Computed values

| crystal | symmetry | case | functional | calculated direct band gap [eV] | experimental value |
|---|---|---|---|---|---|
| BaSr2Ti3O9 | P-3m1 | - | DFT (PBE) | 1.990 | - |
| PbSc<sub>2</sub>ZrO<sub>6</sub> | P4/mmm, #123 | - | DFT (PBEsol) | 1.130 | - |
| ordered Hf<sub>0.75</sub>Zr<sub>0.25</sub>O<sub>2</sub> | Pmm2, #25 | +0.75% biaxial strain in the (100) plane | WC | 4.416 | - |
| CdPbO<sub>2</sub> | P4mm, #99 | at 3 GPa | WC | 1.451 | - |
| Rb2SnGeBr6 | P4/mmm | on the lattice of Rb2SnGeI6 | HSE06 hybrid DFT | 1.469 | - |
| Y<sub>2</sub>HfTiO<sub>7</sub> | Cm, #8 | -1% biaxial strain in the (010) plane | rSCAN | 4.758 | - |
| Be<sub>3</sub>B<sub>2</sub>O<sub>6</sub> | P4<sub>2</sub>/mnm, #136 | -3% uniaxial strain along [100], other dimensions held | DFT-LDA | 7.843 | - |
| CsMgF3 | Pm-3m | on the lattice of RbMgF3 | GW (G0W0@LDA) | 10.98 | - |
| CsCl-type RbBr | - | - | DFT-LDA | 4.272 | RbBr (Fm-3m): optical gap 6.6 eV (lowest absorption peak) |
| La2RuTiO6 | Fm-3m | at 5 GPa | PBE0 | 2.844 | - |
| Pb<sub>3</sub>HfTi<sub>2</sub>O<sub>9</sub> | P4mm, #99 | - | HSE06 hybrid DFT | 3.870 | - |
| In<sub>2</sub>AlP<sub>3</sub> | I-4m2, #119 | - | PBE0@PBE | 2.676 | - |
| GaN | P-6m2, #187 | - | HSE06@PBE | 2.989 | GaN (P63mc): band gap 3.3 eV (298 K) |
| ScInB2O6 | R-3 | +2.4% uniaxial strain along [1-100], other dimensions held | DFT (PBEsol) | 4.077 | - |
| YGe2SbTe5 | P3m1 | - | DFT-LDA | 0.434 | - |
| ordered Ga<sub>0.5</sub>Al<sub>0.5</sub>N | P3m1, #156 | -0.75% uniaxial strain along [11-20] | GW (G0W0@PBE) | 4.471 | - |